Simulation summary

| Crystal | Space group | Functional | Average volume per atom [A^3/atom] | observed |
|---|---|---|---|---|
| Cr3Si-type V3Ni | - | HSE06 | 12.3 | - |
| orthorhombic RbHS (rubidium hydrosulfide) | Cmcm, no. 63 | PET-OMAD-S (machine-learned potential) | 24.9 | - |
| trigonal TlMnVCl6 | P312, no. 149 | r²SCAN | 27.7 | - |
| GaF3 | R-3c | SevenNet-0 (machine-learned potential) | 12.5 | volume 11.77 Å³/atom (293 K, diffraction) |
| Ti3TaIn2C2 | P3m1 | MACE-MPA-0 (machine-learned potential) | 15.4 | - |
| tetragonal Pb4SSe2Te | P4/mmm, no. 123 | r²SCAN | 30.2 | - |
| orthorhombic Ir4Cu3Ni | Fmm2, no. 42 | PET-OMat-S (machine-learned potential) | 13.3 | - |
| TaV5Nb | P-1 | PET-OMat-S (machine-learned potential) | 15.0 | - |
| tetragonal ThAsS | P4/nmm, no. 129 | r²SCAN | 22.6 | - |
| Sr3Au2Ge2 | C2/m | PET-OMAD-S (machine-learned potential) | 27.0 | - |
| tetragonal MnCo4 | I4/m, no. 87 | r²SCAN+rVV10 | 11.3 | - |
| orthorhombic CdHgO2 | Pmmn, no. 59 | rev-vdW-DF2 | 14.0 | CdHgO2 (C2/m): volume 15.04 Å³/atom (diffraction) |